Within PET-OMat-S (machine-learned potential), B7N4P3 (space group I-4m2) is found to have a min. optical phonon freq. at Γ (imag. as negative) of 182.4 cm^-1, a direction-averaged lattice contribution to the thermal conductivity at 300 K of 91.54 W m-1 K-1, an in-plane (⊥ c) lattice thermal conductivity at 300 K of 112.3 W m-1 K-1 and an orientation-averaged phonon thermal conductivity at 300 K for isotopically pure material of 98.69 W m-1 K-1.
ilmenite-type NiTiO3 was studied in DFT (PBEsol) (remark: not the ground state), where its maximum site-projected spin moment equals 1.506 μB. Measurements on it find an ordered moment of 2.25 μB (powder, for Ni, neutron diffraction).
HfZr2GeO8 (space group P2/m) was studied in DFT (PBEsol), where its Debye temperature Θ_D from the average sound velocity equals 573.4 K.
Within HSE06 hybrid DFT, TaZnGe2 (space group P4/nmm) is found to have a min. optical phonon freq. at Γ (imag. as negative) of 52.22 cm^-1.
Cd4Co (space group I4/m) was studied in HSE06 hybrid DFT, where its calculated VBM–CBM gap equals 0.00 eV.
Pd2B (space group Pnnm) was studied in MACE-MPA-0 (machine-learned potential), where its cell volume per atom equals 13.1 Å³/atom. When it is measured, the volume is 12.47 Å³/atom (diffraction).
Within DFT (PBEsol), Nb3Al5 (space group Pmmm) (remark: without LO-TO splitting) is found to have a highest phonon wavenumber at q = 0 (without LO–TO splitting) of 363 cm^-1.
Na2ZnGeTe4 (space group I-4) was studied in DFT (PBEsol) (remark: doubtful), where its static relative permittivity equals 12.0.
Within vdW-DF2, SrCdOTe (space group P6_3mc) is found to have an electron band mass of 0.15 m_0.
MnHfBr6 (space group R-3) was studied in r2SCAN meta-GGA, where its electron band mass equals 1.55 m_0.
La2Pt2Zn (space group Immm) was studied in WC, where its electronic density of states near the Fermi level (within about 0.2 eV) equals 0.706 states/eV per atom.
MoO2 (space group Fm-3m) was studied in PBEsol+SOC, where its total magnetic moment per atom equals 0.67 Bohr magnetons per atom.
BaMnCoP2 (space group I-4m2) was studied in HSE06 hybrid DFT, where its cell volume per atom equals 17.6 Å³/atom.
LiSiNO (space group R3m) was studied in PET-OMat-S (machine-learned potential), where its single-crystal elastic constant C44 equals 51.64 GPa, its Voigt-Reuss-Hill Poisson ratio ν_VRH equals 0.200, its polycrystalline longitudinal sound velocity equals 9.277 km s⁻¹, its aggregate shear-wave velocity V_S equals 5.683 km s⁻¹ and its Debye temperature Θ_D from the average sound velocity equals 875.7 K.
Within vdW-DF-cx, WTa2VC3 (space group R3m) (remark: doubtful: it includes the strain energy of another functional's geometry) is found to have a formation energy of -0.51 eV per atom.
Within rSCAN, TaIr (space group P4/mmm) is found to have a cell volume per atom of 15.9 Å³/atom. In experiments on TaIr (Pmma), the volume is 15.47 Å³/atom (diffraction).